Compound	Space group	System	Functional	Result	experiment
orthorhombic silicon diselenide	-	-	r2SCAN+rVV10	cell volume per atom 28 Å3/atom	volume 28.25 Å³/atom (diffraction)
BiNiSe2	No. 129	-	DFT-r2SCAN	calculated bandgap energy 0.0 eV	-
Bi2PoSe2	R-3m	-	r2SCAN+rVV10	theoretical density 8.23 g/cc; energy above the lowest-energy combination of other phases 77 meV/atom; E_coh per atom 2.87 eV atom⁻¹	-
Sb2SeCl	No. 166	temperature: 300	scattering in proportion to the density of states in r2SCAN with spin-orbit coupling	S (undoped, T = 300 K, τ⁻¹ ∝ DOS) -84 uV/K	-
OsIr4PtBe4	No. 123	-	DFT-r2SCAN	attenuation length at a wavelength of 30.4 nm from time-dependent DFT 16.7 nm; attenuation length at a wavelength of 58.4 nm from time-dependent DFT 4.9 nm; R(30.4 nm) from TDDFT 1.91 %; R(58.4 nm) from TDDFT 30.7 %	-
Rb2ScGaF6	No. 225	-	r2SCAN+rVV10	cell volume per atom 18 Å3/atom	-
Na3Li3Cr2F12	Ia-3d	-	derived from harmonic phonons (r2SCAN+U, with PBEsol+U's Born charges)	harmonic volumetric heat capacity at 298 K (r2SCAN+U) 2.94 MJ/(m³·K)	-
AgBi2S3Cl	No. 11	-	DFT-r2SCAN	E_form -0.5 eV atom⁻¹	-
BaNb2O3N2	No. 12	-	DFT-HSE06	calculated bandgap energy 1.6 eV	-
AcPtSn	No. 189	-	DFT-r2SCAN	net spin moment 0.0 μ_B/atom	-
KBeB2N3	No. 63	-	DFT-HSE06	cell volume per atom 13 Å3/atom	-
Ba2La2Bi3	No. 166	-	r2SCAN+rVV10	E_form -1.1 eV atom⁻¹	-